We ran MACE-MPA-0 (machine-learned potential) on Sn2 V1 in I4/mcm, No. 140 and found that its volume is 20.3 Å^3/atom. Experiment gives Sn2 V1 (Fddd) a volume of 20.24 Å³/atom (diffraction).

When a (100)-oriented surface of Hf1 Nb1 Ta1 in I4mm, No. 107 (8.4 Å film) is calculated with HSE06, the calculated VBM–CBM gap is 0.00 eV.

When a (100)-oriented surface of Ir2 La5 Zn5 in C2/m, No. 12 (17.2 Å film) is calculated with BLYP (remark: doubtful: it includes the strain energy of another functional's geometry), the surface formation energy is 0.87 J m-2.

We ran BEEF-vdW on a slab model of the (11-20) surface of Ag1 In2 Ni2 (about 9 Å thick, with Co for the outermost Ag) and found that its calculated VBM–CBM gap is 0.00 eV.

We ran r²SCAN+rVV10 on VW8 in I4/mmm and found that its volume is 15.5 Å^3/atom.

We ran BEEF-vdW on Al8 Nb1 Pt6 in P-31m, No. 162 (far pair) (remark: doubtful: it includes the strain energy of another functional's geometry) and found that its pair association energy (negative favors association) is -0.045 eV.

When a (101)-oriented surface of C1 Sb2 Ti6 in Fm-3m, No. 225 (19.1 Å film) is calculated with PBEsol, the calculated VBM–CBM gap is 0.00 eV.

When Al3 La2 Pd4 Zn1 in C222, No. 21 is calculated with r2SCAN, the c-axis lattice parameter is 10.04 Å.

When a V_{Ca}⁰ center in Ca2 Ge3 Mg1 Zn4 in P-4m2, No. 115 (30-atom cell) is calculated with r²SCAN+D3(BJ), the D(E) averaged from about 0.4 eV below to about 0.4 eV above EF is 0.241 states/eV per atom.

When a V_{Se}⁰ center (next to 1 Hg and 3 Zn) in Hg1 S2 Se1 Zn2 in P3m1, No. 156 (36-atom cell) is calculated with r2SCAN, the average outward displacement of the defect's nearest neighbors is -0.178 Å and the maximum change in position of a host atom is 1.643 Å.

When Mn substituting for Te in TeO2 in P212121 (1 in 8) is calculated with r2SCAN, the lattice constant a is 4.385 Å, the cell length b is 4.956 Å, the c-axis lattice parameter is 8.610 Å, the average of the 4 shortest interatomic distances from the doping site is 1.785 Å and the relative variation of the volume per atom is -0.655 %.

When As4 Ca3 Cu2 Ni2 in P-3m1, No. 164 is calculated with OFR2, the D(E) averaged from about 0.4 eV below to about 0.4 eV above EF is 0.383 states/eV per atom.

We ran PBEsol on a (11-20)-oriented surface of Co1 Ni2 Si3 V3 in P3m1, No. 156 (5.6 Å film) and found that its surface formation energy is 1.74 J m-2.

When LaIrCu in C2/m is calculated with r²SCAN+D3(BJ), the D(E) averaged from about 0.4 eV below to about 0.4 eV above EF is 0.506 states/eV per atom.

When Ag1 Au1 La1 Pd1 in R3m, No. 160 is calculated with LDA (remark: doubtful: it includes the strain energy of another functional's geometry), the enthalpy of formation is -0.50 eV atom⁻¹.

We ran N12 on an As_{Pd} center in B20 PdAl (1 in 16) and found that its D(E) averaged from about 0.4 eV below to about 0.4 eV above EF is 0.226 states/eV per atom.